With GGA-PBEsol, we obtain for ZnCd2S3 (No. 5) an atomic volume of 22.7 Å^3/atom. With GGA-PBEsol, we obtain for O_N (site 1 of 2) in β-Si3N4 (No. 176) (1/16 substitution) a doped-site bond distance d_avg, averaged over the 3 nearest neighbours of 1.807 Å and a ΔV/V (per-atom volumes) of 0.843 %. Calculations on the (11-20) surface plane of WC-type MoP (8.0 Å thick film) with MACE-MPA-0 (machine-learned potential) yield a γ_surf of 2.27 J m⁻². Calculations on Bi substituting for Mg (site 2 of 2) in Mg2CdZn3S6 (P3m1) (1 in 6) with GGA-PBE (remark: doubtful) yield a total spin magnetic moment of the cell of 0.334 Bohr magnetons and a maximum atom-resolved spin moment of 0.103 Bohr magnetons. Calculations on Pb_Si× (site 4 of 4) in PbSi4C5 (No. 160) (30-atom simulation cell, with respect to the elemental phases) with LAK (remark: doubtful: it includes the strain energy of another functional's geometry) yield a defect formation enthalpy ΔHf of 4.11 eV. Calculations on Mo_W× (site 1 of 2) in MoWSe2Te2 (No. 156) (36-atom simulation cell, with respect to the elemental phases) with rev-vdW-DF2 (remark: doubtful: it includes the strain energy of another functional's geometry) yield a defect formation enthalpy ΔHf of -0.56 eV. With GGA-PBE, we obtain for GaCa2Sr2LiAs4 (No. 8) an atomic volume of 26.4 Å^3/atom. Calculations on a neutral Bi interstitial in BiTeCl (P63mc) (under -1% of biaxial strain in the (0001) plane (on the ordered crystal's own axes), 24-atom cell, from the pure elements) with PET-OMat-S (machine-learned potential) (remark: doubtful: it includes the strain energy of another functional's geometry) yield a defect formation enthalpy ΔHf of 2.22 eV. Calculations on NaLi2TlTe3 (P4/mmm) with r²SCAN (remark: doubtful) yield a near-Fermi-level density of states (DOS, window half-width ≈ 0.4 eV) of 0.371 states/eV per atom. Calculations on Va_O× (site 2 of 5) in In2GeSiO7 (No. 8) (33-atom simulation cell, with respect to the elemental phases) with SevenNet-l3i5 (machine-learned potential) yield a defect formation enthalpy ΔHf of 3.40 eV. With PBE+rVV10L, we obtain for FeNiGeSi (P21) (remark: doubtful: it includes the strain energy of another functional's geometry) a ΔHf of -0.36 eV atom⁻¹. Calculations on the (100) surface of Bi2O2Se (I4/mmm) (3.9 Å film) with PW91 yield an ionization potential of 4.98 eV. Experiment gives Bi2O2Se (I4/mmm) an ionisation energy of 5.1 eV (n-type, valence band level). With GGA-PBE, we obtain for a (100)-cut slab of TiZrSi2 (about 10 Å thick, orientation given in the ordered crystal's axes, with tantalum in place of the outermost zirconium) a vacuum work function of 4.07 eV. Calculations on the (11-20) surface plane of lonsdaleite Si (11.5 Å thick hydrogen-passivated film) with GGA-PBE yield a calculated Eg of 1.16 eV. In experiments on bulk Si (4-layer polytype, P63/mmc), the band gap is 1.2 eV (optical transmission). With GGA-PBEsol, we obtain for a 2D sheet of Sb2S2BrI a lattice constant a of 3.984 Å, a b lattice parameter of 9.937 Å and a geometric thickness (center to center of the outermost atoms) of 6.834 Å. With r²SCAN, we obtain for a sheet of Zr2TiSe6 an ionization potential of 5.81 eV. Calculations on the (110) surface plane of Ni2Fe (No. 139) (5.3 Å thick film) with AM05 yield a near-Fermi-level density of states (DOS, window half-width ≈ 0.2 eV) of 1.233 states/eV per atom and a maximum atom-resolved spin moment of 3.001 Bohr magnetons. With r²SCAN, we obtain for Va_O× (site 3 of 6) in Zr3HfO8 (No. 38) (24-atom simulation cell, with respect to the elemental phases) (remark: doubtful) a defect formation enthalpy ΔHf of 6.66 eV. Calculations on a neutral Se vacancy in NbSe2 (P63/mmc) (24-atom cell) with GFN1-xTB (tight binding) yield a near-Fermi-level density of states (DOS, window half-width ≈ 0.4 eV) of 0.979 states/eV per atom. With LDA, we obtain for a sheet of VSe2 (P-3m1) (3 layers) (remark: not the ground state) a near-Fermi-level density of states (DOS, window half-width ≈ 0.2 eV) of 0.761 states/eV per atom and a maximum atom-resolved spin moment of 0.000 Bohr magnetons. Calculations on the (10-10) surface of wurtzite ZnO (P63mc) (14.2 Å film) with PBE+D4 (remark: doubtful: it includes the strain energy of another functional's geometry) yield a γ_surf of 1.11 J m⁻². With GGA-PBEsol, we obtain for Na3BSe2S (Cc) (remark: doubtful) a reciprocal of the direction-averaged inverse hole effective mass of 1.735 m0. With PBE+D3(BJ), we obtain for GaAlIn2O6 (No. 146) a CBM effective mass of 0.22 m0. With GGA-PBEsol, we obtain for Hf2Rb2O5 (No. 123) a calculated widest band gap in the vicinity of the Fermi level of 1.863 eV and a calculated energy separation between the highest filled and lowest empty states of 1.863 eV. Calculations on Mg substituting for Al in InGa2AlO6 (R3) (1 in 4) with GGA-PBE yield a calculated widest band gap in the vicinity of the Fermi level of 2.444 eV and a calculated energy separation between the highest filled and lowest empty states of 0.000 eV. With GGA-PBE, we obtain for InScN2 (No. 166) an εs of 47.5. Calculations on Va_N× (next to 2 Si and 1 Ti) in TiSiN2O (No. 9) (30 atoms/cell) with GGA-PBEsol yield a total spin magnetic moment of the cell of 1 Bohr magnetons and a maximum atom-resolved spin moment of 0.248 Bohr magnetons. Calculations on Va_N× (next to 2 Sc and 4 Y) in YScN2 (No. 123) (32-atom simulation cell, with respect to the elemental phases) with LDA (remark: doubtful: it includes the strain energy of another functional's geometry) yield a defect formation enthalpy ΔHf of 4.25 eV. With GGA-PBE, we obtain for Nb_Ti (next to 4 C and 2 N) in Ti2CN (No. 123) (1/16 substitution) a lattice constant a of 3.043 Å, a lattice constant c of 4.295 Å, a doped-site bond distance d_avg, averaged over the 6 nearest neighbours of 2.178 Å and a ΔV/V (per-atom volumes) of 0.836 %. Calculations on Al9NbTaTi (No. 8) with PET-OMAD-S (machine-learned potential) yield a polycrystalline shear modulus in the Voigt-Reuss-Hill approximation of 86.95 GPa, a VRH-averaged elastic modulus E of 207.5 GPa, a Γ-point frequency of the computational cell's topmost phonon branch of 343.9 cm⁻¹, an energy relative to the composition-weighted average of TiNb2Al9 and TiTa2Al9 in their C2/m forms of -0.248 meV atom⁻¹, a VRH Poisson's ratio of 0.193 and a longitudinal acoustic velocity (polycrystalline average) of 6.759 km s⁻¹. With WC, we obtain for the (11-20) surface of B3PAsSb (P3m1) (3.4 Å film) an ionization potential of 5.25 eV. Calculations on a 2D sheet of PTaC2 (No. 156) (layer count 2) with LDA (remark: doubtful) yield a vacuum work function of 6.12 eV.